DFT results

monoclinic NiPt7Ge2Si6 (Pm, No. 6), +1.6% uniaxial strain along [100]
functional: r²SCAN+rVV10
calculated band gap: 0.0 eV

LaNbO4 (P-4m2), on the lattice of YNbO4
functional: HSEsol
calculated band gap: 2.4 eV
measured: LaNbO4 (C2/c): optical gap = 4.35 eV (from a fit that allows for excitons, at an unstated temperature, by diffuse reflectance, on a powder)

tetragonal TiZrSr2O6 (P4/mmm, No. 123), at 6 GPa
functional: WC
calculated band gap: 2.4 eV

tetragonal Al3SbAs2 (I-4m2, No. 119)
functional: GGA-PBEsol
calculated band gap: 1.1 eV

trigonal InPO4 (P3121, No. 152)
functional: HSE06@PBE
calculated band gap: 5.0 eV
measured: InPO4 (Cmcm): band gap = 3.8 eV

W2Mo2SeTe7 (P3m1), -2% biaxial strain in the (0001) plane
functional: HSE06@PBE
calculated band gap: 0.9 eV

triclinic GeSiS2Se2 (P1, No. 1), P1 order with 58% unlike pairs
functional: rVV10
calculated band gap: 1.7 eV

ZrWAlC (P-3m1), P3m1 order with 17% unlike pairs
functional: WC+SOC
calculated band gap: 0.0 eV

orthorhombic Nb2CSi (Pmmn, No. 59), at 8 GPa
functional: MS2
calculated band gap: 0.0 eV

orthorhombic GaCuCoSb (Pmc21, No. 26), -2% biaxial strain in the (001) plane
functional: PW91
calculated band gap: 0.0 eV

monoclinic K2PNO6 (Pm, No. 6)
functional: HSE06@PBE
calculated band gap: 5.1 eV

CdI2-type MgBr2, +1% biaxial strain in the (0001) plane, other dimensions held
functional: GW (G₀W₀@PBE)
calculated band gap: 6.3 eV
measured: unstrained MgBr2 (P-3m1): band gap = 8.2 eV

hexagonal Ga2SeS (P-6m2, No. 187)
functional: HSE
calculated band gap: 2.0 eV

trigonal GaInP2 (P3m1, No. 156)
functional: HSE
calculated band gap: 1.5 eV
measured: Ga0.5In0.5P (alloy, F-43m): band gap = 1.9 eV (298 K, direct, random alloy (disordered Ga/In))

Rb2Ni3S4 (Fmmm)
functional: HSE
calculated band gap: 2.3 eV

trigonal Hf3SSe5 (P3m1, No. 156), at 4 GPa
functional: PBE0
remark: doubtful: the step to a band edge, which was taken from another method's bands, may not hold here
calculated band gap: 1.1 eV